First-principles data

formula, symmetry, case, lab value, method, theoretical band-gap energy [eV]
rock-salt strontium telluride, Fm-3m, -0.8% (001) biaxial strain, unstrained SrTe (Fm-3m): smallest direct gap 3.6 eV (optical spectroscopy), HSE06@PBE, 2.36
fcc lithium, -, +3.6% (110) biaxial strain, "unstrained Li (phase not stated): band gap 0 eV (a metal, no gap)", r²SCAN, 0.00
zircon-type ZrSiO4, -, -, "band gap 6.5 eV (body-centred tetragonal, approximate experimental value)", HSEsol, 6.49
InAl2As3, P3m1, on the lattice of GaAl2As3, -, HSE06@PBE, 1.60
GaAl2P3, I-4m2, -, -, GGA-PBEsol, 1.45
cadmium telluride (CdTe), -, -, band gap 1.44 eV, WC, 0.61
Tl2Bi2TeSe3, Cm, -, -, GGA-PBE, 0.34
CNNaO, R3m, -, -, GW (G0W0 from PBE), 7.69
AlN2Sc, P3m1, -, -, HSE, 4.57
InN2Sc, P3m1, +1.2% (0001) biaxial strain, -, GW (G0W0 from PBE), 2.09
rock-salt BaTe, Fm-3m, +1.5% uniaxial strain along [001], -, GW (G0W0 from PBE), 2.49
indium oxyfluoride (InOF), R-3m, -, -, HSE06@PBE, 3.07
AsB2Sb, P-4m2, +3% (100) biaxial strain, -, WC, 0.52
aluminum arsenide (AlAs), -, uniaxial [111] strain of -3%, unstrained AlAs (F-43m): band gap 2.13 eV (indirect), GW (G0W0 from PBE), 1.79
BN, F-43m, "-3% biaxial strain in the (110) plane, other dimensions held", "unstrained BN (cubic, F-43m): band gap 6.5 eV", GLLB-SC, 6.24
Al2Ge2La, P-3m1, uniaxial [0001] strain of +2%, "unstrained Al2Ge2La (P-3m1): band gap 0 eV (a metal, no gap)", r²SCAN, 0.00
Al2InP3, Imm2, -, -, GW (G0W0 from PBEsol), 2.20
In2N4ScY, I-4m2, -, -, r²SCAN, 1.57
IO3Rb, R3m, -, band gap 4.0 eV (powder), PBE+D3(BJ), 2.59
AlInN2, P3m1, -, "Al0.5In0.5N (alloy, wurtzite, P63mc): optical gap 2.56 eV (film, sputtered on sapphire, degenerate n-type 10^20-10^21 cm-3, Burstein-Moss shifted)", r2SCAN0, 3.07
CuAu-I AlAs2Ga, -, -, -, GW (G0W0 from PBE), 1.73
GeSi3, P3m1, +0.8% biaxial strain in the (0001) plane, -, WC, 0.42
fluorite-type AuIn2, -, -, "band gap 0 eV (a metal, no gap)", WC+SOC, 0.00
antifluorite magnesium silicide, -, "+1.6% [111] uniaxial strain, lateral dimensions fixed", "unstrained Mg2Si (antifluorite, Fm-3m): band gap 0.78 eV (indirect, extrapolated to 0 K, electrical measurements)", B3LYP, 1.14